Simulation summary

* ferroelectric LiNbO3, +2% (0001) biaxial strain, out-of-plane dimension fixed: DFT (PBEsol) energy relative to the unstrained cell 6.339 meV/atom, mean in-plane stress, positive in tension 4.565 GPa
* MnO3Pt (R-3, rhombohedral): vdW-DF-cx (remark: doubtful: it includes the strain energy of another functional's geometry) formation energy -0.95 eV per atom
* CMgTa2 (R-3m, rhombohedral): r2SCAN meta-GGA density of states within about 0.2 eV of the Fermi level 0.371 states/eV per atom, mean Fermi velocity 3.200 10⁵ m/s, Drude plasma energy (mean over directions) 2.930 eV, Drude plasma energy (in the basal plane) 2.849 eV, Drude plasma energy (along c) 3.087 eV, resistivity times mean free path, ρλ (mean over directions) 27.81 10⁻¹⁶ Ω m²
* Ir2PtRh (I-4m2, tetragonal): r2SCAN meta-GGA lattice constant a 3.850 Å, lattice constant c 7.725 Å, density 19.80 g/cm³, mean distance to the nearest neighbour 2.722 Å
* Pb2STe (R-3m, rhombohedral): DFT (PBEsol) density 8.131 g/cm³, mean distance to the nearest neighbour 3.033 Å, lattice constant a 4.363 Å, lattice constant c 21.34 Å, mean distance from the Pb site to its 6 nearest neighbours 3.087 Å
* Ba2InO6Ru (Fm-3m, cubic), +1.5% isotropic strain within the (111) plane: DFT (PBEsol) (remark: not the ground state) volume 13.9 Å³ per atom; vs lab value: unstrained Ba2InO6Ru (P-3m1): volume 14.34 Å³/atom (diffraction)
* NbV4Zr (F-43m, cubic): PET-OMAD-S (machine-learned potential) bulk modulus 147 GPa
* CdMgPbSnTe4 (P2/m, monoclinic): PET-MAD-S 1.6 (machine-learned potential) lowest optical phonon at the zone centre (negative if imaginary) 28.35 cm⁻¹
* Cu2Ga2ScZr (P-6m2, hexagonal), with the lattice vectors of YZrCu2Ga2: WC density of states within about 0.2 eV of the Fermi level 0.777 states/eV per atom
* H2KPdRb (Cmcm, orthorhombic): r2SCAN meta-GGA volume 22.2 Å³ per atom
* Ge7Pb3Si4 (R3m, rhombohedral): LDA+SOC density of states within about 0.4 eV of the Fermi level 0.185 states/eV per atom
* Mg2PSb3 (Cmc2_1, orthorhombic): MACE-MPA-0 (machine-learned potential) formation energy -0.03 eV per atom
* scheelite-type HfSiO4 (I41/a), +2.4% biaxial strain in the (110) plane, other dimensions held: MACE-MPA-0 (machine-learned potential) energy relative to the unstrained cell 16.49 meV/atom, mean in-plane stress, positive in tension 10.38 GPa
* WRuAl (P3112): HISS+SOC density of states within about 0.2 eV of the Fermi level 0.396 states/eV per atom
* AuBa2ClO2 (R-3m, rhombohedral), +2% (11-20) biaxial strain, out-of-plane dimension fixed: r2SCAN meta-GGA energy relative to the unstrained cell 6.190 meV/atom, mean in-plane stress, positive in tension 1.816 GPa
* CuInSn (P4_2/mmc, tetragonal), with the lattice vectors of AuInSn: DFT-LDA computed band gap 0.00 eV
* Ti2SiO6 (C2): PBEsol+DMFT computed band gap 5.32 eV
* Cu2HgPbS2Te2 (Fmm2, orthorhombic): DFT (PBEsol) formation energy -0.12 eV per atom
* AsGa4N2Sb (Pmm2, orthorhombic): DFT-LDA density of states within about 0.2 eV of the Fermi level 0.192 states/eV per atom
* BaSrCdSb2 (Cmc21): HSE06 hybrid DFT computed smallest direct gap 1.170 eV, hole mass (harmonic mean over directions) 0.249 m_e
* CN2Nb2Zr (I4/mmm, tetragonal): HSE06 hybrid DFT formation energy -1.08 eV per atom
* BeTe3Zn2 (P3m1, trigonal), at 1 GPa: DFT (PBEsol) volume 25.5 Å³ per atom
* LaPdZnGe2 (I-4m2): LDA+SOC computed band gap 0.00 eV
* AlBaGeZn2 (Imm2, orthorhombic): PET-MAD-S 1.6 (machine-learned potential) shear modulus (Hill average) 37.97 GPa, Young's modulus (Hill average) 92.20 GPa, Poisson's ratio (Hill average) 0.214, longitudinal speed of sound in a polycrystal 4.310 km/s, transverse speed of sound in a polycrystal 2.600 km/s, elastic Debye temperature 306.6 K
* BaF4Sr (R-3m, rhombohedral): PBEsol+D3 electron effective mass 0.49 electron masses
* Al4PtRh3 (P4/mmm, tetragonal): HSE06 hybrid DFT volume 13.4 Å³ per atom
* VTi2SiC4 (P3m1), on the lattice of WTi2SiC4: r2SCAN+SOC density of states within about 0.2 eV of the Fermi level 0.413 states/eV per atom
* CuPt-ordered GaAlAs2 (R3m): r2SCAN meta-GGA lattice constant a 4.012 Å, lattice constant c 19.65 Å, density 4.485 g/cm³, mean distance to the nearest neighbour 2.455 Å
* CaCd3 (Pm-3m, cubic): HSE06 hybrid DFT density of states within about 0.2 eV of the Fermi level 0.474 states/eV per atom, mean Fermi velocity 9.057 10⁵ m/s
* Ga3N2P (P31m, trigonal): vdW-DF3-opt1 (remark: doubtful: the gap is so narrow that the bands may be crossed or inverted) computed band gap 0.04 eV
* Cl6Fr2LiTl3 (Amm2, orthorhombic): r2SCAN+rVV10 volume 35.5 Å³ per atom
* AgAuInY (I-4m2, tetragonal): TM volume 20.4 Å³ per atom